Calculated properties

* CoCu (Pmm2), (001) in-plane biaxial strain of +0.75%: GGA-PBEsol mean atomic volume 11.0 Å^3/atom
* monoclinic sodium carbonate, (100) in-plane biaxial strain of +1.2%: GGA-PBE distance from Na to its farthest first-shell neighbor 2.759 Å, ε⊥ (normal to the (100) plane) -0.770 %
* ordered MnS0.5Te0.5 (R3m), strained +1.5% in shear between [0001] and [11-20]: revTPSS D(E) averaged from about 0.2 eV below to about 0.2 eV above EF 0.362 states/eV per atom, mean Fermi speed 1.902 10⁵ m/s, DOS spin polarization near EF -45.50 %, highest spin moment of any atom 4.369 μ_B
* ordered In0.5Ga0.5Se0.25Te0.75 (Fmm2): HSE calculated Eg (direct) 0.917 eV
* Pb2HgS3 (P-3m1): rSCAN CBM effective mass 0.18 m0
* MgZn6Se7 (R3m), (0001) in-plane biaxial strain of +0.8%: PET-MAD-S 1.6+D3(BJ) (machine-learned potential) mean atomic volume 23.1 Å^3/atom
* Ba2OsAlS6 (Fm-3m): MACE-MPA-0 (machine-learned potential) longitudinal sound velocity vl (polycrystalline) 4.336 km s⁻¹, aggregate shear-wave velocity VS 1.884 km s⁻¹, elastic-constant Debye temperature TD 226.2 K
* Ga2NP (P3m1), uniaxially strained by +2.4% along [0001]: r²SCAN average strain perpendicular to the loading direction -0.458 %
* ordered Sn0.25Ge0.75O2 (P2), uniaxially strained by +1% along [001]: r²SCAN energy difference ΔE with respect to the unstrained lattice 0.946 meV/atom, applied uniaxial stress (σ > 0 for tension) 3.381 GPa
* calcium carbonate (CaCO3) (Pnma), +2% uniaxial deformation along [001], cell otherwise fixed: GGA-PBE CBM effective mass 1.40 m0
* Cr2MoN3 (P-62c): BLYP (remark: doubtful: it includes the strain energy of another functional's geometry) heat of formation -0.34 eV/atom
* lithium indium tungstate (LiInW2O8) (C2/c): GGA-PBEsol lattice constant a 9.596 Å, b-axis length 11.65 Å, c-axis lattice parameter 4.959 Å, ρ_calc 7.401 g/cc, ⟨dNN⟩ 1.888 Å, angle between the a and c axes of the conventional cell 91.06 °; vs measured: a = 9.581, b = 11.591, c = 4.957 Å (293 K, powder X-ray diffraction, on the paper's own axes), density 7.31 g/cm³ (single crystal)
* PbSiSb2 (R3m): GGA-PBEsol lattice constant a 4.746 Å, c-axis lattice parameter 19.49 Å, ρ_calc 6.273 g/cc, ⟨dNN⟩ 2.744 Å
* PbCaFeTaO6 (F-43m): MACE-MPA-0 (machine-learned potential) minimum optical phonon frequency ω_min at the Γ point (imaginary modes negative) -185.3 cm^-1
* bismuth sulfide (Bi2S3), nanosheet, biaxially strained in plane by +2%: SCAN CBM effective mass 0.21 m0
* ordered Sn0.5Ge0.5Se0.5Te0.5 (Pm), external pressure of 1 GPa: LDA mean atomic volume 25.7 Å^3/atom
* ordered In0.25Ga0.25Al0.5N (P-42m), strained +2.25% in shear between [110] and [001]: r²SCAN+D3(BJ) minimum optical phonon frequency ω_min at the Γ point (imaginary modes negative) 160.0 cm^-1, average electronic part of the relative permittivity 5.181, static refractive index n(0) averaged over directions 2.276
* InAlO3 (R3c), (11-20) in-plane biaxial strain of +4.5%: GGA-PBEsol energy difference ΔE with respect to the unstrained lattice 37.15 meV/atom, half-trace of the in-plane stress tensor (compression negative) 12.14 GPa
* TiMo3Fe8 (P3m1), uniaxially strained by -1% along [0001]: PET-OMat-S (machine-learned potential) mean atomic volume 12.2 Å^3/atom
* ordered Sc0.5In0.5N (Pmn2_1): LDA mean atomic volume 14.5 Å^3/atom
* wurtzite zinc oxide, +1.5% uniaxial deformation along [11-20], cell otherwise fixed: GGA-PBEsol (remark: without LO-TO splitting) highest phonon wavenumber at q = 0 (without LO–TO splitting) 519 cm^-1; vs measured: unstrained ZnO (P63mc): highest zone-centre phonon 551.7 cm⁻¹ (single crystal, 10 K, inelastic neutron scattering)
* zinc germanium nitride (ZnGeN2) (P3m1): PET-OMat-S (machine-learned potential) mean atomic volume 12.0 Å^3/atom; vs measured: ZnGeN2 (Pna21): volume 11.40 Å³/atom (diffraction)
* ordered Hf0.5Zr0.5O2 (I4_1/a): HSE06@PBE calculated Eg (direct) 6.305 eV
* CsBiF4 (R-3m): mBJ calculated Eg (direct) 5.862 eV